Computed values

[rSCAN] AlCoPt2 in R3m, no. 160, cell parameters taken from CoPt2Ni: electronic DOS in a window of about ±0.2 eV centered on the Fermi energy = 0.542 states/eV per atom, average band velocity magnitude at E_F = 5.017 10⁵ m/s, near-E_F spin polarization = -12.00 %, highest spin magnetic moment among all atomic sites = 1.608 Bohr magnetons
[rSCAN] BN2Sc in P4/mmm, no. 123 (remark: doubtful): electronic DOS in a window of about ±0.2 eV centered on the Fermi energy = 0.158 states/eV per atom
[LDA] FeS (iron(II) sulfide) in P4/nmm, no. 129, -0.8% isotropic strain within the (001) plane: electronic DOS in a window of about ±0.2 eV centered on the Fermi energy = 0.555 states/eV per atom, average band velocity magnitude at E_F = 3.066 10⁵ m/s, strain energy per atom = 1.406 meV atom⁻¹, direction-averaged in-plane stress σ_ip (positive for tension) = -1.813 GPa
[LAK] CoSi2Sr in I4/mmm, no. 139, 4 GPa: electronic DOS in a window of about ±0.2 eV centered on the Fermi energy = 0.399 states/eV per atom
[rSCAN] Heusler Co2MnTi in Fm-3m, no. 225, [110]–[001] shear strain: +3.6% (remark: doubtful): electronic DOS in a window of about ±0.2 eV centered on the Fermi energy = 0.359 states/eV per atom, average band velocity magnitude at E_F = 3.871 10⁵ m/s, near-E_F spin polarization = 78.91 %, highest spin magnetic moment among all atomic sites = 3.283 Bohr magnetons, strain energy per atom = 5.109 meV atom⁻¹, shearing stress (τ) = 4.465 GPa
[RPBE] Ni4PtSi3 in R3: electronic DOS in a window of about ±0.2 eV centered on the Fermi energy = 0.497 states/eV per atom
[PBE] BiCd2Cl in P-6m2, no. 187: electronic DOS in a window of about ±0.2 eV centered on the Fermi energy = 0.269 states/eV per atom, average band velocity magnitude at E_F = 4.771 10⁵ m/s
[PBE] Ge2PdPt in Pmn21, no. 31, +1% strain applied along the [100] axis: electronic DOS in a window of about ±0.2 eV centered on the Fermi energy = 0.285 states/eV per atom, strain energy per atom = 0.579 meV atom⁻¹, uniaxial normal stress (compression negative) = 0.944 GPa
[r2SCAN] TaPtS4 in P2/m: electronic DOS in a window of about ±0.2 eV centered on the Fermi energy = 0.530 states/eV per atom
[PBE] θ-CuGa2 in P4/mmm, +1.5% uniaxial strain along [110], other dimensions held: electronic DOS in a window of about ±0.2 eV centered on the Fermi energy = 0.277 states/eV per atom, average band velocity magnitude at E_F = 10.81 10⁵ m/s, strain energy per atom = 1.407 meV atom⁻¹, uniaxial normal stress (compression negative) = 1.896 GPa
[PBE] LaPd2As2 in I4/mmm, +4.5% biaxial strain in the (001) plane: electronic DOS in a window of about ±0.2 eV centered on the Fermi energy = 0.346 states/eV per atom
[r2SCAN] AgCsF3 in I4/mcm, no. 140, -3.6% isotropic strain within the (100) plane: electronic DOS in a window of about ±0.2 eV centered on the Fermi energy = 0.202 states/eV per atom, strain energy per atom = 15.43 meV atom⁻¹, direction-averaged in-plane stress σ_ip (positive for tension) = -3.857 GPa
[r2SCAN+rVV10] B2CoFe in Pmn21, no. 31: electronic DOS in a window of about ±0.2 eV centered on the Fermi energy = 0.432 states/eV per atom, near-E_F spin polarization = -56.47 %, highest spin magnetic moment among all atomic sites = 1.757 Bohr magnetons
[LDA] Sn7Ge in P-43m, +1.5% biaxial strain in the (110) plane, other dimensions held: electronic DOS in a window of about ±0.2 eV centered on the Fermi energy = 0.054 states/eV per atom, strain energy per atom = 5.173 meV atom⁻¹, direction-averaged in-plane stress σ_ip (positive for tension) = 1.627 GPa
[PBEsol] Se6SnSrTi2 in P4/mmm, no. 123, 1.5 GPa (remark: doubtful): electronic DOS in a window of about ±0.2 eV centered on the Fermi energy = 0.383 states/eV per atom
[r2SCAN] W6RhPt in P4/mmm, -2% biaxial strain in the (001) plane: electronic DOS in a window of about ±0.2 eV centered on the Fermi energy = 0.831 states/eV per atom, strain energy per atom = 11.20 meV atom⁻¹, direction-averaged in-plane stress σ_ip (positive for tension) = -6.074 GPa
[r2SCAN] CoIr3Ni2Si3 in P3m1, no. 156: electronic DOS in a window of about ±0.2 eV centered on the Fermi energy = 0.618 states/eV per atom, near-E_F spin polarization = -31.28 %, highest spin magnetic moment among all atomic sites = 2.206 Bohr magnetons
[PBEsol] Ag2InLa in Fm-3m, no. 225, +1.5% isotropic strain within the (110) plane: electronic DOS in a window of about ±0.2 eV centered on the Fermi energy = 0.421 states/eV per atom, average band velocity magnitude at E_F = 5.958 10⁵ m/s, strain energy per atom = 3.600 meV atom⁻¹, direction-averaged in-plane stress σ_ip (positive for tension) = 1.607 GPa
[PBEsol] Mn6N2PtRu in P4/mmm, no. 123, +1.5% isotropic strain within the (001) plane (remark: doubtful): electronic DOS in a window of about ±0.2 eV centered on the Fermi energy = 0.801 states/eV per atom, near-E_F spin polarization = 17.15 %, highest spin magnetic moment among all atomic sites = 3.079 Bohr magnetons, strain energy per atom = 4.416 meV atom⁻¹, direction-averaged in-plane stress σ_ip (positive for tension) = 4.847 GPa
[PBEsol] C2Co3Fe3Zn2 in P4mm, no. 99: electronic DOS in a window of about ±0.2 eV centered on the Fermi energy = 0.735 states/eV per atom, near-E_F spin polarization = -69.32 %, highest spin magnetic moment among all atomic sites = 1.417 Bohr magnetons
[LDA] ordered Cd0.5Zn0.5Te in R-3m, no. 166: electronic DOS in a window of about ±0.2 eV centered on the Fermi energy = 0.469 states/eV per atom, average band velocity magnitude at E_F = 5.915 10⁵ m/s
[SCAN] alpha-titanium: electronic DOS in a window of about ±0.2 eV centered on the Fermi energy = 0.956 states/eV per atom, average band velocity magnitude at E_F = 3.080 10⁵ m/s
[revPBE] Ag5CuGaSn in Pmm2, no. 25, 2.5 GPa: electronic DOS in a window of about ±0.2 eV centered on the Fermi energy = 0.273 states/eV per atom
[r2SCAN] CHfNSi in R3m, no. 160: electronic DOS in a window of about ±0.2 eV centered on the Fermi energy = 0.243 states/eV per atom, average band velocity magnitude at E_F = 6.791 10⁵ m/s
[PBE] C54-titanium disilicide, under uniaxial strain of +3% in the [001] direction, other dimensions fixed: electronic DOS in a window of about ±0.2 eV centered on the Fermi energy = 0.398 states/eV per atom, uniaxial normal stress (compression negative) = 10.67 GPa
[AM05] Ag3Ni3Sn2 in Amm2, no. 38, -3% isotropic strain within the (001) plane: electronic DOS in a window of about ±0.2 eV centered on the Fermi energy = 0.585 states/eV per atom
[optB86b-vdW] HfN5Nb2Zr2 in R3m, no. 160: electronic DOS in a window of about ±0.2 eV centered on the Fermi energy = 0.356 states/eV per atom
[LDA] D022 vanadium trialuminide in I4/mmm, no. 139, +3.6% isotropic strain within the (001) plane: electronic DOS in a window of about ±0.2 eV centered on the Fermi energy = 0.275 states/eV per atom, average band velocity magnitude at E_F = 1.872 10⁵ m/s, strain energy per atom = 34.21 meV atom⁻¹, direction-averaged in-plane stress σ_ip (positive for tension) = 10.05 GPa
[PBEsol] ordered Co2Hf0.5Zr0.5Si2 in C2/m, no. 12, -3% strain applied along the [100] axis: electronic DOS in a window of about ±0.2 eV centered on the Fermi energy = 0.573 states/eV per atom, strain energy per atom = 11.27 meV atom⁻¹, uniaxial normal stress (compression negative) = -8.516 GPa
[PBE] R8 Ge in R-3: electronic DOS in a window of about ±0.2 eV centered on the Fermi energy = 0.141 states/eV per atom, G_VRH = 39.39 GPa, aggregate Young's modulus Y (VRH) = 95.56 GPa, E − E_lonsdaleite = 124.2 meV atom⁻¹, Poisson's ratio (Voigt–Reuss–Hill average) = 0.213, Vickers hardness (empirical model) = 5.948 GPa [measured: Ge (Fd-3m): shear modulus = 54.6 GPa, Young's modulus = 131.6 GPa (isotropic aggregate from single-crystal elastic constants), Poisson's ratio = 0.207 (isotropic average of measured elastic constants); Ge (diamond, Fd-3m): Knoop hardness = 780 kgf/mm² (300 K)]
[LDA] Ni (nickel): electronic DOS in a window of about ±0.2 eV centered on the Fermi energy = 1.601 states/eV per atom, average band velocity magnitude at E_F = 2.960 10⁵ m/s, near-E_F spin polarization = -79.43 %, highest spin magnetic moment among all atomic sites = 0.653 Bohr magnetons [measured: ordered moment = 0.6 μB (for Ni, reduced to saturation at 0 K)]
[PBE] Co3Cu2Ni3 in P-4m2, no. 115: electronic DOS in a window of about ±0.2 eV centered on the Fermi energy = 1.278 states/eV per atom, near-E_F spin polarization = -74.83 %, highest spin magnetic moment among all atomic sites = 1.752 Bohr magnetons